Q: What does r2SCAN give for SiC: 4H-SiC with 1 Al and 2 C added, and 2 Si removed, in charge state −1, structure f22872?
A: The energy change from the start is -0.87 eV.

Task: estimate the r2SCAN result for the (10-12) CuLa<sub>3</sub>S<sub>7</sub>Sn surface (space group P6<sub>3</sub>, no. 173).
Answer: γ<sub>surf</sub> 0.65 J m⁻²

Task: estimate the r2SCAN+rVV10 result for the (0001) surface of KSbO3 (space group R-3).
Answer: ionization energy (IE) calculated with a semilocal XC functional 4.25 eV and EA (semi-local DFT) 0.90 eV

Task: estimate the r2SCAN result for InNaSe<sub>2</sub> (space group R-3m, no. 166).
Answer: magnetization M 0.00 μ_B/atom

Q: What does r2SCAN give for UO3 (space group P6/mmm)?
A: The magnetization M is 0.00 μ_B/atom.

Measurements on B2BaRh2 (I4/mmm) find a volume of 17.24 Å³/atom (diffraction).
Task: estimate the PBE result for B<sub>2</sub>BaRh<sub>2</sub> (space group I4/mmm, no. 139).
Answer: average volume per atom 17.7 A^3/atom

Task: estimate the r2SCAN+D4 result for Cl<sub>2</sub>Mo<sub>2</sub>O<sub>5</sub> (space group P-1, no. 2).
Answer: calculated band gap 1.88 eV

Task: estimate the r2SCAN+rVV10 result for the (110) AlO<sub>4</sub>Sb surface (space group I4<sub>1</sub>md, no. 109).
Answer: γ<sub>surf</sub> 1.73 J m⁻²

Q: What does PBE give for La3Sc (space group Pm-3m)?
A: The magnetization M is 0.00 μ_B/atom.

When Bi2GeTe4 (R-3m) is measured, the volume is 29.61 Å³/atom (diffraction).
Q: What does r2SCAN give for Bi<sub>2</sub>GeTe<sub>4</sub> (space group R-3m, no. 166)?
A: The average volume per atom is 33.7 A^3/atom.

Task: estimate the r2SCAN+rVV10 result for In<sub>3</sub>Pt<sub>2</sub> (space group P-3m1, no. 164).
Answer: magnetization M 0.00 μ_B/atom

Q: What does PBE give for PdRuY<sub>2</sub> (space group Fm-3m, no. 225)?
A: The formation energy from the elements is -0.61 eV/atom.